| formula | symmetry | system | functional | remark | result | experiment |
|---|---|---|---|---|---|---|
| LiSr4Mg | I422 | neutral antisite Sr on the Mg sublattice (Sr_Mg), 24-atom cell | GGA-PBE | - | density of states within about 0.4 eV of the Fermi energy 1.074 states/eV per atom | - |
| alpha-CsPbI3 | Pm-3m | - | rSCAN | doubtful: it includes the strain energy of another functional's geometry | E<sub>f</sub> -1.29 eV atom⁻¹ | CsPbI3 (Pnma): formation enthalpy = -538.9 kJ/mol, or -1.117 eV/atom (solution calorimetry in DMSO) |
| In2GaAlO6 | P-6m2, no. 187 | V_O⁰ (next to 1 Ga and 3 In), 30-atom cell, from the pure elements | GGA-PBEsol | - | E<sub>f</sub> 4.48 eV | - |
| Ag<sub>2</sub>HfSc | P4/mmm, No. 123 | - | GGA-PBEsol | - | V/N 19.1 Å^3/atom | - |